TiTaGaC (No. 164), on the lattice of HfTaGaC
functional: DFT-PBEsol
density of states within about 0.2 eV of the Fermi level: 0.332 states/eV per atom

hcp Ta (No. 194)
functional: rMS-RPBEl
density of states within about 0.2 eV of the Fermi level: 1.283 states/eV per atom
energy relative to the Cccm structure: 185.7 meV/atom

ScCu<sub>4</sub>Sn (No. 216)
functional: DFT (LDA)
density of states within about 0.2 eV of the Fermi level: 0.661 states/eV per atom

MoPd<sub>4</sub>Ag (No. 47), -1.2% biaxial strain in the (010) plane
functional: WC
density of states within about 0.2 eV of the Fermi level: 0.615 states/eV per atom

TeSe (No. 186)
functional: DFT-HSE06
density of states within about 0.2 eV of the Fermi level: 0.186 states/eV per atom
mean Fermi velocity: 2.131 10⁵ m/s

Pd<sub>6</sub>SbTe<sub>2</sub> (No. 107)
functional: r2SCAN+rVV10
density of states within about 0.2 eV of the Fermi level: 0.496 states/eV per atom

Nb<sub>6</sub>MoCo (No. 47)
functional: DFT-PBEsol
density of states within about 0.2 eV of the Fermi level: 0.766 states/eV per atom

NbRu3 (I4/mmm), -3.6% uniaxial strain along [001], other dimensions held
functional: DFT-PBEsol
density of states within about 0.2 eV of the Fermi level: 1.025 states/eV per atom
mean Fermi velocity: 4.578 10⁵ m/s
energy relative to the unstrained cell: 26.24 meV/atom
uniaxial stress, positive in tension: -16.58 GPa

SmCo3B2 (P6/mmm, No. 191), -2.4% uniaxial strain parallel to [0001]
functional: PBEsol+SOC
density of states within about 0.2 eV of the Fermi level: 1.756 states/eV per atom
largest spin moment on one atom: 5.247 μB
largest orbital moment on one atom, in size: 2.174 μB

LaCuO3 (R-3c)
functional: DFT-PBEsol
density of states within about 0.2 eV of the Fermi level: 0.277 states/eV per atom

TiAu<sub>4</sub> (No. 87), +1.5% uniaxial strain along [100]
functional: DFT-PBEsol
density of states within about 0.2 eV of the Fermi level: 0.643 states/eV per atom
energy relative to the unstrained cell: 1.039 meV/atom
uniaxial stress, positive in tension: 1.454 GPa

Pt<sub>3</sub>Pd<sub>4</sub> (No. 146)
functional: DFT-r2SCAN
density of states within about 0.2 eV of the Fermi level: 1.833 states/eV per atom
shear modulus (Hill average): 50.67 GPa
Young's modulus (Hill average): 141.3 GPa
elastic constant C11: 297.6 GPa
elastic constant C12: 189.6 GPa
elastic constant C13: 178.0 GPa

ScTi<sub>2</sub>AlO<sub>6</sub> (No. 146)
functional: DFT-r2SCAN
density of states within about 0.2 eV of the Fermi level: 0.295 states/eV per atom
spin polarisation near the Fermi level: 99.64 %
largest spin moment on one atom: 0.840 μB

Hf2Ti3Fe (R-3m)
functional: DFT-PBEsol
density of states within about 0.2 eV of the Fermi level: 1.028 states/eV per atom

CoAg (No. 166), at 6 GPa
functional: DFT (LDA)
density of states within about 0.2 eV of the Fermi level: 1.200 states/eV per atom
mean Fermi velocity: 3.094 10⁵ m/s
spin polarisation near the Fermi level: -74.36 %
largest spin moment on one atom: 1.651 μB
magnetocrystalline anisotropy (positive for an easy axis): -0.100 meV/atom
magnetocrystalline anisotropy per volume (positive for an easy axis): -1.206 MJ/m³

W<sub>3</sub>TaB<sub>4</sub> (No. 38), +1% biaxial strain in the (100) plane
functional: DFT-r2SCAN
density of states within about 0.2 eV of the Fermi level: 0.317 states/eV per atom
energy relative to the unstrained cell: 3.966 meV/atom
mean in-plane stress, positive in tension: 6.121 GPa

Au7Cu (Fmmm)
functional: DFT-PBEsol
density of states within about 0.2 eV of the Fermi level: 0.278 states/eV per atom
shear modulus (Hill average): 23.81 GPa
Young's modulus (Hill average): 68.30 GPa
Poisson's ratio (Hill average): 0.434
longitudinal speed of sound in a polycrystal: 3.348 km/s
transverse speed of sound in a polycrystal: 1.142 km/s

Ta2CrOs (P4/mmm)
functional: DFT-PBEsol
density of states within about 0.2 eV of the Fermi level: 0.385 states/eV per atom
mean Fermi velocity: 3.822 10⁵ m/s
shear modulus (Hill average): 117.1 GPa
Young's modulus (Hill average): 308.0 GPa
elastic constant C11: 477.3 GPa
elastic constant C12: 172.0 GPa

SnGe2S4Te2 (Cm)
functional: MS-PBEl
density of states within about 0.2 eV of the Fermi level: 0.193 states/eV per atom

Fe<sub>2</sub>AlB<sub>2</sub> MAB phase, +3.6% uniaxial strain along [100]
functional: DFT-HSE06
density of states within about 0.2 eV of the Fermi level: 0.152 states/eV per atom
spin polarisation near the Fermi level: -8.97 %
largest spin moment on one atom: 1.806 μB
expt.: unstrained Fe2AlB2 (Cmmm): ordered moment = 1.22 μB (for Fe, 5 K, SQUID saturation magnetization per Fe atom)

Ba3SrMg4 (P4/mmm), +3% uniaxial strain along [001]
functional: DFT-HSE06
density of states within about 0.2 eV of the Fermi level: 0.691 states/eV per atom

Cu2ZnGeS4 (P-42m)
functional: DFT-PBEsol
density of states within about 0.2 eV of the Fermi level: 0.062 states/eV per atom

Mn<sub>2</sub>Zn<sub>2</sub>N (No. 123)
functional: WC
density of states within about 0.2 eV of the Fermi level: 0.633 states/eV per atom
spin polarisation near the Fermi level: -32.17 %
largest spin moment on one atom: 3.270 μB
magnetocrystalline anisotropy (positive for an easy axis): 0.072 meV/atom
magnetocrystalline anisotropy per volume (positive for an easy axis): 0.951 MJ/m³
orbital moment of the most magnetic element: 0.029 μB

AuSn<sub>4</sub>Sb (No. 166)
functional: optB88-vdW
density of states within about 0.2 eV of the Fermi level: 0.431 states/eV per atom